Crystal; Symmetry; System; Functional; Remark; Result; lab value
monoclinic Pt2CuSi; No. 12; -; PBEsol; -; "mass density 14.87 g/cm³; average nearest-neighbour interatomic distance 2.474 Å; lattice parameter a 7.192 Å; b 7.529 Å; c-axis lattice parameter 5.351 Å; angle β between the conventional lattice vectors a and c 132.0 °"; -
orthorhombic AlMgB4; No. 71; -; WC; -; density of electronic states g(E) within roughly 0.2 eV on either side of the Fermi level 0.132 states/eV per atom; -
hexagonal InAg3Au2; No. 187; -; HSE06; -; volume 18.6 Å3/atom; -
NiGe; P4/nmm; -3% biaxial strain in the (110) plane; r2SCAN; -; volume 12.4 Å3/atom; unstrained NiGe (Pnma): volume 13.40 Å³/atom (diffraction)
KLiSe; P4/nmm; at 4.5 GPa; SCAN; -; theoretical E_g^dir 3.829 eV; -
orthorhombic NbSi2; No. 63; ε_biax = +1.2% in the (001) plane; PBEsol; without LO-TO splitting; highest phonon wavenumber at q = 0 (without LO–TO splitting) 436 cm-1; -
tetragonal InBaSiF; No. 129; -; HSE06; -; theoretical energy gap 0.00 eV; -
Cu4Si; I4/m; +1.5% uniaxial strain along [001]; WC; -; density of electronic states g(E) within roughly 0.2 eV on either side of the Fermi level 0.266 states/eV per atom; -
hexagonal WH; No. 194; -; r²SCAN-L; -; density of electronic states g(E) within roughly 0.4 eV on either side of the Fermi level 0.376 states/eV per atom; -
orthorhombic SrClI; No. 62; -; r²SCAN+rVV10; without LO-TO splitting; highest phonon wavenumber at q = 0 (without LO–TO splitting) 190 cm-1; -
tetragonal PbTiO3; P4mm; +2% uniaxial strain along [100]; DD-r²SCANH; -; theoretical E_g^dir 4.196 eV; -
trigonal Al3InSc2N6; No. 156; in the unit cell of Sc2GaAl3N6; PBEsol; -; theoretical E_g^dir 1.930 eV; -
GeSb3; R-3m; -; optB86b-vdW; -; formation energy from the elements 0.07 eV atom⁻¹; -
hexagonal VCsI3; No. 194; -; PBEsol; not the ground state; formation energy from the elements -1.08 eV atom⁻¹; -
Tl2BaPtO4; I-4m2; -; optB88-vdW; -; formation energy from the elements -1.27 eV atom⁻¹; -
tetragonal Ga2MgGeN4; No. 121; uniaxially strained by -1% along [001]; HSE06; -; theoretical energy gap 3.43 eV; -
YPt2Al3; P6/mmm; -; SOGGA; -; c-axis resistivity–mean free path product 13.93 10⁻¹⁶ Ω m²; -
monoclinic Al2Ag2STe3; No. 5; -; HSE06; -; volume 28.2 Å3/atom; -
orthorhombic Ta2TiSi6; No. 21; -; r2SCAN; -; room-temperature resistivity 14.2 μΩ-cm; -
tetragonal AlSb; No. 136; -; r2SCAN; -; frequency of the lowest Γ-point optical mode (negative values denote imaginary frequencies) 15.88 cm-1; -
trigonal Bi2Li5K; No. 156; -; PET-OMat-S+D3(BJ) (machine-learned potential); -; volume 24.3 Å3/atom; -
Sc3HF2Br3I3; Cm; -; vdW-DF2; -; volume 24.8 Å3/atom; -
cubic AlCuPt2; No. 225; -; GAM; without LO-TO splitting; highest phonon wavenumber at q = 0 (without LO–TO splitting) 299 cm-1; -
rhombohedral Co3Sr2Ge; No. 166; -; HSE06; doubtful: the cell isn't fully relaxed; formation energy from the elements -0.02 eV atom⁻¹; -